First-principles data

When half-Heusler SnPdZr is calculated with r²SCAN+D3(BJ), the theoretical widest band gap in the vicinity of the Fermi level is 0.575 eV and the theoretical energy separation between the highest filled and lowest empty states is 0.575 eV.
We ran DFT (PBE) on a sheet of Sb2Te3 (-2% in-plane biaxial strain) and found that its ionization energy is 4.84 eV.
We ran r2SCAN meta-GGA on a (10-10) film of TiAgGe (thickness t ≈ 12 Å (ordered-cell indices)) and found that its density of states within about 0.2 eV of the Fermi energy is 0.440 states/eV per atom, its spin polarization around the Fermi energy is 53.79 % and its largest local magnetic moment (spin contribution) is 0.954 μ_B.
When beta-Ga2O3 [C2/m] is calculated with SevenNet-0 (machine-learned potential), the mean atomic volume is 11.0 Å³ per atom. When it is measured, the volume is 10.44 Å³/atom (273 K, diffraction).
We ran DFT (PBEsol) on the V_Ti⁰ defect in TaSnTiS6 [No. 156] (pure-element reservoirs, 36-atom supercell) (remark: doubtful: it includes the strain energy of another functional's geometry) and found that its energy of formation is 7.43 eV.
We ran PBE+D3(BJ) on a sheet of ReMoS2Se2 [No. 11] (2 layers thick) and found that its mean nearest-neighbour distance is 2.429 Å, its vertical height h between the lowest and highest atoms is 9.870 Å and its mean interlayer spacing ⟨d⟩ is 6.229 Å.
We ran MACE-MPA-0 (machine-learned potential) on the C_N defect in zinc-blende AlN (substitution level 1/27) and found that its substitution energy is 3.55 eV.
When antifluorite Li2Se is calculated with MS2, the theoretical electronic band gap is 3.43 eV.
We ran DFT (PBEsol) on D019 SnMg3 and found that its density of states within about 0.2 eV of the Fermi energy is 0.471 states/eV per atom.
When Bi substituting for Ge in BeGeAs2 [R3m] (1 in 7) is calculated with DFT (PBE), the substitution energy is 1.19 eV.
We ran DFT (PBEsol) on ordered Cd0.5Hg0.5Te [No. 115] (remark: doubtful) and found that its VRH shear modulus G is 10.84 GPa, its isotropic Young's modulus in the Voigt–Reuss–Hill (VRH) scheme is 29.92 GPa, its νH is 0.380, its speed of sound (longitudinal, polycrystalline) is 2.860 km/s, its speed of sound (shear waves, polycrystal) is 1.258 km/s and its θD from elastic constants is 130.0 K.
When an YLaO3(010) slab [No. 11] (5.6 Å thick film) is calculated with MACE-MPA-0 (machine-learned potential), the specific surface energy is 1.18 J/m2.
We ran r²SCAN+D3(BJ) on the Ag_Sn defect (site 2 of 2) in Sn3Cd3Cu2O8 [No. 5] (substitution level 1/6) and found that its substitution energy is 1.19 eV.
When an ordered Ta0.5Nb0.5C(100) slab [No. 12] (6.3 Å thick film) is calculated with DFT (PBE), the density of states within about 0.2 eV of the Fermi energy is 0.402 states/eV per atom.
When the N_O defect in AlInO3 [No. 148] (substitution level 1/24) is calculated with LAK, the net spin magnetic moment per cell is 1 μ_B and the largest local magnetic moment (spin contribution) is 0.570 μ_B.
We ran DFT (PBE) on the (001) surface of LiAg [I41/amd] (7.5 Å film) and found that its specific surface energy is 0.68 J/m2.